Calculated properties

We ran DFT-r2SCAN on Y4Pd12P (Im-3m) and found that its density is 9.47 g cm⁻³, its ΔE vs. competing phases is -20 meV atom⁻¹, its cohesive energy E_c is 4.99 eV atom⁻¹ and its density of states at the Fermi level is 0.20 per eV per atom.
We ran DFT-r2SCAN on the Nb6PtCu(3 1 2) surface (Pm-3) and found that its work function is 3.9 eV.
When the Nb8Ga(0 0 1) surface (Fmmm) is calculated with RPBE, the ΔE_H (RPBE) is -0.77 eV, the ΔE_N (RPBE) is -2.16 eV and the difference in energy of adsorption (H minus N) at the GGA-RPBE level is 1.388 eV.
When CuMnCl3 (Pnma) is calculated with r2SCAN+U+rVV10, the density is 3.51 g cm⁻³ and the ΔE vs. competing phases is 50 meV atom⁻¹.
When ordered GeTe0.5Se0.5 (R3m) is calculated with r2SCAN+rVV10, the calculated E_g is 0.6 eV.
We ran DFT-r2SCAN on the ordered Hg0.5Cd0.5Te(0 0 1) surface (P-4m2) (remark: may be polar) and found that its E_surf is 0.9 J/m².
When Sc3MoN4 (I-43m) is calculated with DFT-r2SCAN, the shear modulus of elasticity is 171 GPa and the Young's modulus (Y) is 415 GPa.
We ran DFT-HSE06 on AuAl31Bi16Sb16 (C2) and found that its calculated E_g is 0.0 eV.
We ran DFT-HSE06 on Zn2FeSbO6 (R3) and found that its V/N is 11 A^3/atom.
When kesterite Cu2ZnGeS4 (I-4) is calculated with DFT-HSE06, the calculated smallest direct gap is 1.95 eV. When it is measured, the band gap is 2.07 eV (300 K, optical transmission).
We ran r2SCAN+U on Sr8Cu7CdF32 (Immm) (remark: the magnetic order is undecided) and found that its site magnetic moment (max.) is 0.80 μB, its magnetization is 0.02 T and its FM stabilisation energy against the most favourable competing order is 0.0 meV per magnetic atom.
When zeta-Cu10Sn3 (P6_3/m) is calculated with r2SCAN+rVV10, the net magnetization is 0.0 μ_B/atom.
When La2Pt3Ge (Pmm2) is calculated with r2SCAN+rVV10, the bulk modulus B is 112 GPa.
When ε-tantalum mononitride (P-62m) is calculated with DFT-r2SCAN, the crystal elongation from the Wulff construction is 1, the flatness of the Wulff polyhedron is 1.22, the area fraction of the dominant facet family in the Wulff shape is 52 %, the area-averaged γ of the equilibrium crystal shape (ECS) is 2.768 J/m², the formation energy of a 5 nm nanoparticle is -1.110 eV atom⁻¹ and the Wulff shape sphericity Ψ is 0.95.
We ran optB86b-vdW on MgTlAs (P4/nmm) and found that its calculated smallest direct gap is 0.72 eV.
We ran DFT-r2SCAN on the AlB2-type magnesium diboride(0001) surface (P6/mmm) (remark: on (0001), next to B and Mg, at a higher saddle than the lowest, with the bond at 1.81 Å) and found that its TS energy for N2 bond scission calculated with the r2SCAN meta-GGA is 1.108 eV.